Simulation summary

Formula & Symmetry & Case & Method & Computed electronic band gap [eV] & measured \\
\hline
hP12-WB2 & - & -2.4% biaxial strain parallel to (10-10), zero out-of-plane strain & SCAN & 0.00 & unstrained WB2 (P63/mmc): band gap = 0 eV (metallic, no gap) \\
Si2GeO6 & No. 21 & (001)-plane biaxial strain: +2% & DFT-PBEsol & 4.22 & - \\
Ba3Pb3Ta4S16 & No. 12 & - & hybrid DFT (HSE06) & 2.56 & - \\
CoRuAl2 & Fm-3m & - & DFT (r2SCAN) & 0.00 & - \\
wurtzite SiC & - & (0001)-plane biaxial strain: -1% & GW (G0W0 from LDA) & 3.10 & unstrained SiC (2H, P63mc): band gap = 3.2 eV \\
Ba2HgZnO4 & P2 & +4.5% biaxial strain in the (100) plane, other dimensions held & DFT (LDA) & 1.39 & - \\
W6PtAg & No. 200 & - & DFT-PBEsol & 0.00 & - \\
Nb3VO8 & Cmmm & - & DFT-PBEsol & 0.00 & - \\
Mg4CuGaO6 & No. 10 & P = 2 GPa & hybrid DFT (HSE06) & 2.14 & - \\
AlSb & - & - & DFT-PBEsol & 1.13 & band gap = 1.68 eV (27 K) \\
ZnIn2Se4 & No. 5 & - & r2SCAN0 & 2.90 & ZnIn2Se4 (phase not stated): band gap = 1.82 eV (single crystal, photoelectric measurements) \\
WMoSeTe2S & P3m1 & +0.5% biaxial strain in the (0001) plane & rev-vdW-DF2 & 0.47 & - \\
Sb2O3 & No. 56 & (001)-plane biaxial strain: +1.5% & DFT-PBEsol & 2.05 & unstrained Sb2O3 (orthorhombic, Pccn): optical gap = 3.3 eV \\
V4CN3 & No. 221 & - & LAK & 0.00 & - \\
GaAlO3 & No. 161 & (0001)-plane biaxial strain: -1% & HSE06@PBE & 5.48 & GaAlO3 (alloy, R-3c): band gap = 6.45 eV (film, XPS energy-loss onset) \\
InAgF2Cl2 & No. 99 & P = 1 GPa & PBE+D3(BJ) & 0.00 & - \\